Simulation summary

crystal & space group & system & functional & remark & highest-frequency Γ mode without LO–TO splitting [cm-1] & experimental value \\
\hline
nickel dioxide & - & 2D slab, -1.5% in-plane biaxial strain & PBEsol & without LO-TO splitting & 675 & - \\
monoclinic Co2PtRh & P2/m & - & MACE-MPA-0 (machine-learned potential) & without LO-TO splitting & 231 & - \\
ReSeTe & - & 2D slab & PBEsol & without LO-TO splitting & 262 & - \\
Sc2O3 & R-3 & - & PBEsol & without LO-TO splitting & 647 & Sc2O3 (Ia-3): highest zone-centre phonon = 669 cm⁻¹ (powder, Raman) \\
SnNbO3 & Pm-3m & - & MACE-MPA-0 (machine-learned potential) & without LO-TO splitting & 377 & - \\
NaLiGa2Se4 & C2221 & - & PBEsol & without LO-TO splitting & 302 & - \\
Cu3Au-type Ni3Pt & - & at p = 6 GPa & MEAM (force field) & without LO-TO splitting & 294 & - \\
monoclinic K2LaScTe4 & C2/m & - & PBE & without LO-TO splitting & 199 & - \\
B11 AgZr & P4/nmm & -0.5% equibiaxial strain in (100) & r2SCAN & without LO-TO splitting & 213 & - \\
tetragonal O6PbSnSr2 & P4/mmm & - & MACE-MPA-0 (machine-learned potential) & without LO-TO splitting & 713 & - \\
tetragonal BaClPSr & P4/mmm & - & PBEsol & without LO-TO splitting & 193 & - \\
hexagonal Br3CsV & P63/mmc & +1.5% equibiaxial strain in (10-10) & PBEsol & not the ground state; without LO-TO splitting & 283 & - \\